1. Rb₃BiF₆ in R3: DFT (r2SCAN) E_f -2.83 eV atom⁻¹
2. CaHOF in Pmn21: DFT (r2SCAN) static k value 6.7
3. Mg₅S₂SeTe₂ in Cm: DFT (r2SCAN) mass density 3.154 g/cm3, mean distance to the closest neighbouring atom 2.538 angstrom, lattice parameter a 14.21 angstrom, lattice parameter b 4.272 angstrom, c-axis length 10.44 angstrom, cell angle beta (conventional cell) 120.3 °
4. GaAl₃N₄ in C2/m, (001) in-plane biaxial strain of -3%: DFT (PBEsol) (remark: without LO-TO splitting) highest phonon wavenumber at q = 0 (without LO–TO splitting) 766 cm^-1
5. GaAl3N3As in Pm, +0.8% uniaxial strain along [100]: hybrid DFT (HSE06) strain energy per atom 0.677 meV atom⁻¹, tension-positive uniaxial stress 2.087 GPa
6. 1T-PtSe₂ in P3̄m1: r2SCAN+D3(BJ) V/N 21.0 Å^3/atom [experiment: volume 20.18 Å³/atom (diffraction)]
7. Cs₃RbCu₂As₂ in Pm: DFT (r2SCAN) V/N 34.1 Å^3/atom
8. BeCd₃Se₄ in R3m: DFT (r2SCAN) V/N 25.9 Å^3/atom
9. Ba2Ag in I4/mcm: PET-OMat-S (machine-learned potential) G_Hill 7.14 GPa, Young's modulus E in the Hill approximation 18.08 GPa, second-order elastic constant C11 25.91 GPa, second-order elastic constant C12 9.48 GPa, second-order elastic constant C13 5.37 GPa, second-order elastic constant C33 24.25 GPa
10. LaTiAs2 in R-3m: DFT (PBEsol) computed VBM–CBM gap 0.00 eV
11. ScIr₃ in Pm3̄m, in the TiIr₃ lattice: MS2 N(E) within ~0.2 eV of EF 0.942 states/eV per atom, avg. Fermi velocity vF 4.270 10⁵ m/s
12. CuPt-ordered In2AsSb in R3m: DFT (r2SCAN) second-order elastic constant C44 21.90 GPa, Poisson's ratio (Voigt–Reuss–Hill average) 0.283, empirical-model Hv 3.723 GPa, vL (polycrystal) 3.828 km s⁻¹, aggregate shear-wave velocity VS 2.106 km s⁻¹, ΘD (elastic) 220.5 K
13. Ti3Al5 in P4/mmm: DFT (r2SCAN) N(E) within ~0.2 eV of EF 0.612 states/eV per atom
14. V₂WIn in P4/mmm, in the Ti₂WIn lattice: HISS N(E) within ~0.2 eV of EF 0.482 states/eV per atom, spin polarization near EF -6.64 %, maximum local spin moment 2.408 μB
15. K₂CdSiTe₄ in I4̄2m: BEEF-vdW V/N 35.3 Å^3/atom
16. BaCa₂S₃ in Immm: DFT (PBEsol) E_f -2.05 eV atom⁻¹